DFT results

Formula, Symmetry, Case, expt., Theory, Remark, Result
Cs3PdH5, "P4/mbm, tetragonal", "neutral vacancy on the hydrogen sublattice (1-fold site), 36-atom supercell", -, mBEEF, -, theoretical largest gap near EF 1.042 eV; theoretical ε(lowest unoccupied) − ε(highest occupied) 1.042 eV
RaN2, "C2/c, monoclinic", -, -, HSE06 hybrid DFT, -, theoretical VBM–CBM gap 0.00 eV
Hf2SnS5Se, -, "substitutional zirconium impurity at the hafnium site (next to 6 S) in a sheet, 1 out of 6", -, DFT (PBEsol), -, theoretical largest gap near EF 0.729 eV; theoretical ε(lowest unoccupied) − ε(highest occupied) 0.729 eV
Fe2Pd3Au, "P4/mmm, tetragonal", -, -, DFT (PBEsol), -, K0 191 GPa
MgCdSTe, "I212121, orthorhombic", "substitutional arsenic impurity at the sulfur site, 1 out of 8", -, AM05, doubtful: it includes the strain energy of another functional's geometry, substitutional energy 2.38 eV
InBi2Se4, "R-3m, rhombohedral", "two-dimensional crystal, 1L", -, r2SCAN+D3(BJ), -, work function Φ 4.88 eV
InSiTe3, "P-31m, trigonal", "two-dimensional crystal, 2 layers thick", -, GW (G0W0 from r2SCAN), -, theoretical lowest direct band-gap energy E_dir 1.542 eV
In4Ga4Se7Te, P1, "Cd substituting for In (site 1 of 4), 1 in 8", -, PBEsol+D3(BJ), doubtful: it includes the strain energy of another functional's geometry, substitutional energy 0.68 eV
InAl8(001) slab, "I4/mmm, tetragonal", 4.0 Å thin film, -, HSE06 hybrid DFT, doubtful: it includes the strain energy of another functional's geometry, surface energy per unit area 0.88 J/m2
ordered Rb0.5Li0.5Br, "Immm, orthorhombic", -, Rb0.5Li0.5Br (Cmcm): volume = 31.56 Å³/atom (diffraction), r2SCAN meta-GGA, -, V/N 31.6 Å³/atom
B2 TiCo, Pm-3m, "Bi substituting for Co, 1 in 16", -, r2SCAN meta-GGA, -, a 3.026 Å; average nearest-neighbor distance at the 8-coordinate dopant site 2.771 Å; change in cell volume per atom 3.868 %
WAlGe, "I4mm, tetragonal", -, -, DFT (PBEsol), -, V/N 14.9 Å³/atom
Ag2HgSnS3Te(010) slab, "Cm, monoclinic", 16.3 Å thin film, -, HISS, -, ionization energy 6.79 eV
Ge3Se2Te, P21/m, "(010) surface, 4.0 Å film", -, DFT-LDA, doubtful: it includes the strain energy of another functional's geometry, surface energy per unit area 0.30 J/m2
Sr2AsI(11-20) slab, "R-3m, rhombohedral", 4.6 Å thin film, -, r2SCAN meta-GGA, -, theoretical lowest direct band-gap energy E_dir 1.635 eV
NiAs-type scandium monotelluride(11-20) slab, -, 6.1 Å thin film, -, DFT (PBEsol), -, work function Φ 3.34 eV